Simulation summary

Task: estimate the PBE result for Zr4CdAlC2 (P-6m2).
Answer: volume 17.9 Å³ per atom

Q: What does PBE give for ordered Cd0.25Zn0.75S0.5Te0.5 (No. 35) ([001] axis strained uniaxially by +0.5%)?
A: The volume is 26.4 Å³ per atom.

Task: estimate the PBEsol result for YSc4GaN6 (No. 99) (at 6 GPa).
Answer: lattice parameter along the a axis 3.161 Å, lattice parameter c 13.51 Å, ρ 5.197 g/cc, average nearest-neighbor distance 2.146 Å, minimum first-shell coordination distance d_min of Ga 2.025 Å and d_max from Ga to its first coordination shell 2.237 Å

Task: estimate the LDA result for ZnGeN2 (No. 166).
Answer: average electron effective mass 0.46 mₑ

Task: estimate the PET-OMat-S (machine-learned potential) result for Ti3WSi8 (No. 38) (remark: without LO-TO splitting).
Answer: ω_max(Γ) 438 cm⁻¹

Task: estimate the PBE result for an isolated sheet of CrOBr.
Answer: net magnetization 1.00 μB/atom

Q: What does MACE-MPA-0 (machine-learned potential) give for Mn3O4 (No. 227) (at 8 GPa)?
A: The volume is 11.1 Å³ per atom.
In experiments on Mn3O4 (I41/amd) at ambient pressure, the volume is 11.25 Å³/atom (295 K, diffraction).

Q: What does PET-OMAD-S (machine-learned potential) give for ordered Ba0.5Sr0.5ZrS3 (No. 187)?
A: The lowest zone-centre optic mode frequency (negative when imaginary) is -98.82 cm⁻¹.

Q: What does PBE give for ordered AlP0.5As0.5 (No. 156) ([1-100]–[0001] shear strain: +2.4%)?
A: The theoretical lowest direct band-gap energy E_dir is 1.925 eV.

Q: What does PBE give for ordered Ga1.5Al0.5O3 (No. 146) (+2% biaxial strain parallel to (0001), zero out-of-plane strain)?
A: The average nearest-neighbor distance is 1.956 Å, the minimum first-shell coordination distance d_min of Al is 1.929 Å and the d_max from Al to its first coordination shell is 2.013 Å.

Q: What does HSE06@PBE give for ordered GeS0.25Se0.5Te0.25 (No. 6)?
A: The theoretical E_g is 0.89 eV.

Task: estimate the rev-vdW-DF2 result for Al2NP (No. 164).
Answer: E_f -0.38 eV/atom

Q: What does PBE give for AuCoSe2 (No. 160)?
A: The E_f is 0.03 eV/atom.

Task: estimate the PBE result for Co4Al3C2 (No. 123).
Answer: volume 10.1 Å³ per atom

Q: What does LDA give for MgLaAlO4 (I4mm)?
A: The E_f is -2.85 eV/atom.

Task: estimate the EAM (force field) result for Cu5Al3 (No. 187) (remark: without LO-TO splitting).
Answer: ω_max(Γ) 313 cm⁻¹

Q: What does MACE-MPA-0 (machine-learned potential) give for ordered PdNiGe0.5Si1.5 (No. 6) ([001] axis strained uniaxially by +0.75%)?
A: The volume is 13.8 Å³ per atom.

Q: What does HSEsol give for zinc blende Si0.5Ge0.5 ((110) biaxial strain, ε = +3.6%)?
A: The theoretical E_g is 0.79 eV.
As measured, Si0.5Ge0.5 (alloy, amorphous) has an optical gap of 1.45 eV (film, hydrogenated a-Si,Ge:H, about 50 at.% Ge, glow discharge, Tauc plot).

Q: What does PBE give for PbSiGe2 (No. 115)?
A: The lowest zone-centre optic mode frequency (negative when imaginary) is 50.01 cm⁻¹.

Q: What does PBEsol give for an isolated sheet of NbWS2Se2 (+0.5% uniaxial strain along the shortest lattice vector)?
A: The electronic DOS in a window of about ±0.2 eV centered on the Fermi energy is 0.520 states/eV per atom, the energy relative to the unstrained structure is 0.243 meV per atom and the uniaxial stress (tension positive) is 0.557 N/m.

Task: estimate the optB88-vdW result for Li2PbNAs (No. 123).
Answer: electronic DOS in a window of about ±0.2 eV centered on the Fermi energy 0.648 states/eV per atom, Hill-averaged shear modulus G_H 26.34 GPa, E_VRH 68.61 GPa, elastic tensor component C11 106.8 GPa, elastic tensor component C12 45.22 GPa and elastic tensor component C13 25.04 GPa

Task: estimate the PBE result for Cd3BeS2Se2 (No. 156).
Answer: theoretical lowest direct band-gap energy E_dir 1.014 eV

Task: estimate the GW (G₀W₀@LDA) result for zinc blende GaN ((001) biaxial strain, ε = +3%).
Answer: theoretical lowest direct band-gap energy E_dir 2.630 eV
In experiments on unstrained GaN (cubic, F-43m), the band gap is 3.3 eV.

Task: estimate the SevenNet-l3i5 (machine-learned potential) result for ZrTaNb2N4 (No. 25) ((001) biaxial strain, ε = -1.2%).
Answer: volume 11.0 Å³ per atom